Compound & Space group & Case & measured & Functional & Remark & Result \\
\hline
indium gallium arsenide InGaAs$_2$ & Amm2 & (010) surface, 8.2 Å film & - & SG4 & doubtful: it includes the strain energy of another functional's geometry & E$_{surf}$ 0.46 J m-2 \\
zirconium lead oxide Zr$_6$Pb$_2$O & P4/mnc & neutral native O interstitial, 36-atom cell & - & BEEF-vdW & - & density of states within about 0.4 eV of the Fermi energy 0.734 states/eV per atom \\
Al6 As5 P1 & Cm & (010) surface, 6.0 Å film & - & DFT-PBEsol & - & E$_{surf}$ 0.87 J m-2 \\
In4 S2 Se3 & C2/m & - & - & optB86b-vdW & doubtful: it includes the strain energy of another functional's geometry & ΔH$_f$ -0.53 eV atom⁻¹ \\
Co3NiSi8 & P4/mmm & Bi substituting for Si (next to 2 Co and 2 Ni), 1 in 32 & - & DFT-PBEsol & - & density of states within about 0.4 eV of the Fermi energy 0.275 states/eV per atom \\
cesium bromodiiodide & Pnma & (001) surface, 14.5 Å film & - & HISS+SOC & doubtful: it includes the strain energy of another functional's geometry & E$_{surf}$ 0.07 J m-2 \\
Ca3SiO & Imma & - & Ca3SiO (Pnma): volume = 20.98 Å³/atom (diffraction) & PBEsol+D3 & - & V/N 19.9 Å^3/atom \\
cadmium zinc tin oxide CdZn$_3$SnO$_6$ & R3m & - & - & DFT (r2SCAN) & - & lattice parameter a 3.382 Å; c 41.86 Å \\
intermetallic SrRh$_2$Ga$_2$ & P4/nmm & - & - & r²SCAN+SOC & - & ΔH$_f$ -0.73 eV atom⁻¹ \\
WMoSeTe3 & - & S substituting for Te (site 1 of 3) in a sheet, 1 in 18 & - & DFT (r2SCAN) & doubtful & CBM depth below vacuum 3.95 eV \\
Ba1 Bi1 Cd1 P1 Sr1 & Cmc2$_1$ & - & - & DFT (r2SCAN) & - & V/N 32.9 Å^3/atom \\
potassium nickel oxide K$_2$NiO$_2$ & I4/mmm & (110) surface, 8.3 Å film & - & DFT (r2SCAN) & - & largest on-site spin moment 1.331 μ_B \\
palladium platinum telluride PdPt$_3$Te$_8$ & R$\bar{3}$ & - & - & DFT (LDA) & doubtful: differences from other cells or methods may come from unequal k-meshes, smearings or other settings & elastic stiffness c44 35.80 GPa \\
MgZr6Al & P4/mmm & Mn substituting for Mg, 1 in 4 & - & hybrid DFT (HSE06) & - & density of states within about 0.4 eV of the Fermi energy 0.726 states/eV per atom; spin polarization near the Fermi level 2.81 %; largest on-site spin moment 4.522 μ_B \\
Ge5 Te6 & C2/m & (110) surface, 17.5 Å film & - & DFT (r2SCAN) & doubtful: the cells may differ in a second way, such as a distortion that only some of them made, so their differences needn't come from the stated change & density of states within about 0.2 eV of the Fermi energy 0.347 states/eV per atom \\
cerium iridium antimonide CeIrSb & Pnma & (010) surface, 6.8 Å film & - & DFT (r2SCAN) & - & ionization potential 3.57 eV \\
silver tin antimonide Ag$_4$SnSb & P4/mmm & (110) surface, 10.5 Å film & - & DFT-PBEsol & - & avg. NN distance r$_{NN}$ 2.843 Å; separation of the film's two opposite outermost atomic planes 8.105 Å; minimum atomic pair distance r$_{min}$ 2.825 Å \\
intermetallic Ba$_2$YAg$_3$Bi$_4$ & P$\bar{4}$m2 & neutral Y antisite on the Ba site, 30-atom cell, from the pure elements & - & TM & doubtful: it includes the strain energy of another functional's geometry & formation energy E$_f$ 1.81 eV \\
potassium azide & R$\bar{3}$m & (11$\bar{2}$0) surface, 6.2 Å film & - & r²SCAN+rVV10 & doubtful: it includes the strain energy of another functional's geometry & E$_{surf}$ 0.23 J m-2 \\
silver tetrabromomercurate & Fmm2 & - & - & hybrid DFT (HSE06) & - & V/N 34.4 Å^3/atom \\
C2 Nb4 P1 Si1 & P$\bar{6}$m2 & Ge-for-Si substitution, 1 in 4 & - & DFT-PBEsol & - & energy of substitution 0.06 eV \\
La3Pt2Cu4 & C2/m & - & - & DFT (r2SCAN) & - & lattice parameter a 10.99 Å; b 4.283 Å; c 8.537 Å; mass density 9.224 g/cm^3; avg. NN distance r$_{NN}$ 2.684 Å; lattice parameter β (conventional cell) 108.0 deg \\
hafnium zirconium nitride Hf$_5$ZrN$_6$ & R32 & neutral Zr vacancy defect, 48-atom cell & - & DFT-PBEsol & - & density of states within about 0.4 eV of the Fermi energy 0.248 states/eV per atom \\
scheelite-type calcium molybdate & - & (001) surface, 11.3 Å film & bulk CaMoO4 (tetragonal scheelite, I41/a): band gap = 4.5 eV (single crystal, optical absorption) & DFT-PBEsol & - & computed smallest direct gap 3.287 eV \\
intermetallic TaV$_2$Co$_5$ & I4/mmm & - & - & DFT-PBEsol & - & V/N 11.4 Å^3/atom \\
intermetallic YTi$_2$Co$_2$ & I4/mmm & (100) surface, 8.2 Å film & - & HISS & - & electron work function 3.60 eV \\
intermetallic La$_3$Zn$_2$Al & P4/mmm & (110) surface, 7.8 Å film & - & HISS+SOC & doubtful: it includes the strain energy of another functional's geometry & E$_{surf}$ 0.86 J m-2 \\
CuC4N2H4Cl2 & C2/m & sheet, 1 layer & - & HISS & - & computed energy gap 3.58 eV \\
gallium aluminum germanide GaAlGe & - & film with its surfaces parallel to the (110) planes, about 11 Å thick (on the ordered crystal's own axes), with In for the outermost Al & - & hybrid DFT (HSE06) & - & computed energy gap 0.00 eV \\
Hg1 S1 Se1 Zn1 & P222$_1$ & (110) surface, 12.2 Å film & - & hybrid DFT (HSE06) & - & CBM depth below vacuum 4.26 eV \\
I1 K1 O6 Pt1 & P312 & (11$\bar{2}$0) surface, 7.8 Å film & - & r²SCAN+D3(BJ)-ATM & - & CBM depth below vacuum 5.39 eV \\
Na3HoCl6 & P2_1/c, monoclinic & - & a = 6.868 Å (293 K, diffraction, on the paper's own axes) & DFT-PBEsol & - & lattice parameter a 6.765 Å; b 7.238 Å; c 12.01 Å; mass density 3.012 g/cm^3; avg. NN distance r$_{NN}$ 2.655 Å; lattice parameter β (conventional cell) 123.1 deg \\